[SevenNet-0 (machine-learned potential)] Nb₂Ti₂CN₃ (P2/m) (remark: without LO-TO splitting): highest optical phonon frequency at Γ = 682 cm-1
[r2SCAN meta-GGA] Sr₂CaPbS₄ (P2/m) (remark: without LO-TO splitting): highest optical phonon frequency at Γ = 258 cm-1
[PET-OMat-S (machine-learned potential)] Mg6In2N (Fm-3m) (remark: without LO-TO splitting): highest optical phonon frequency at Γ = 418 cm-1
[GGA-PBEsol] FeAgO4 (I-4), on the lattice of RuAgO4 (remark: without LO-TO splitting): highest optical phonon frequency at Γ = 834 cm-1
[PET-OMAD-S (machine-learned potential)] CuAgZnGeS₄ (I4̄), in the unit cell of CuAgZnSnS₄ (remark: without LO-TO splitting): highest optical phonon frequency at Γ = 324 cm-1
[r2SCAN meta-GGA] InGa2BAs3P (Cm) (remark: without LO-TO splitting): highest optical phonon frequency at Γ = 612 cm-1
[rVV10] 3R-GaSe, +1.5% [112̄0]/[11̄00] shear strain (remark: without LO-TO splitting): highest optical phonon frequency at Γ = 287 cm-1; vs observed: unstrained GaSe (γ, R3m): highest zone-centre phonon 307.4 cm⁻¹ (single crystal, 298 K, A1 mode, Raman scattering)
[DFT-LDA] RbMg₄P₂As (P4/mmm), +2.4% [100] uniaxial strain (remark: without LO-TO splitting): highest optical phonon frequency at Γ = 359 cm-1
[MACE-MPA-0 (machine-learned potential)] Mg2Hg5S7 (R3m) (remark: without LO-TO splitting): highest optical phonon frequency at Γ = 320 cm-1
[GGA-PBEsol] Cu2Lu2STe3 (C2) (remark: without LO-TO splitting): highest optical phonon frequency at Γ = 366 cm-1
[GGA-PBEsol] Cd₄SnGeO₈ (C2/m) (remark: without LO-TO splitting): highest optical phonon frequency at Γ = 614 cm-1
[GGA-PBEsol] Ge₈SSe₆Te (Cmmm) (remark: without LO-TO splitting): highest optical phonon frequency at Γ = 183 cm-1
[HSE06 hybrid DFT] NaLiSc₂Te₄ (I4̄) (remark: without LO-TO splitting): highest optical phonon frequency at Γ = 258 cm-1
[PET-MAD-S 1.6+D3(BJ) (machine-learned potential)] MgC₂ (C2/m) (remark: without LO-TO splitting): highest optical phonon frequency at Γ = 1916 cm-1
[GGA-PBEsol] MgSiO3 (C2/m) (remark: without LO-TO splitting): highest optical phonon frequency at Γ = 1026 cm-1; vs observed: MgSiO3 (R-3): highest zone-centre phonon 802 cm⁻¹ (powder, 293 K, Raman spectroscopy)
[EAM (force field)] Ti₂MoPd (P4/mmm) (remark: without LO-TO splitting): highest optical phonon frequency at Γ = 243 cm-1
[PET-MAD-S 1.6+D3(BJ) (machine-learned potential)] Kr (P6₃/mmc), external pressure of 3 GPa (remark: without LO-TO splitting): highest optical phonon frequency at Γ = 112 cm-1
[r2SCAN meta-GGA] Ba2Sc2O5 (P4/mmm), at 9 GPa (remark: without LO-TO splitting): highest optical phonon frequency at Γ = 799 cm-1
[r2SCAN meta-GGA] AgCr₄NiSe₈ (F4̄3m) (remark: doubtful: the run may have ended in a false, metastable or unconverged electronic or spin state; without LO-TO splitting): highest optical phonon frequency at Γ = 275 cm-1
[r2SCAN meta-GGA] ordered Sr₀.₂Ca₀.₈O (C2/m), (001) plane strained biaxially by +1.6%, remaining dimensions unchanged (remark: without LO-TO splitting): highest optical phonon frequency at Γ = 467 cm-1
[GGA-PBEsol] Sb₂Se₅ (Fdd2) (remark: without LO-TO splitting): highest optical phonon frequency at Γ = 262 cm-1
[GGA-PBEsol] NaYSeTe (I2₁2₁2₁) (remark: doubtful: it relaxed to a cell whose proportions differ from the given one's by over 8%; without LO-TO splitting): highest optical phonon frequency at Γ = 230 cm-1
[SevenNet-0 (machine-learned potential)] FeCd₂ (Cmcm) (remark: without LO-TO splitting): highest optical phonon frequency at Γ = 181 cm-1
[HSE06 hybrid DFT] SrGa₄ (I4/mmm) (remark: without LO-TO splitting): highest optical phonon frequency at Γ = 225 cm-1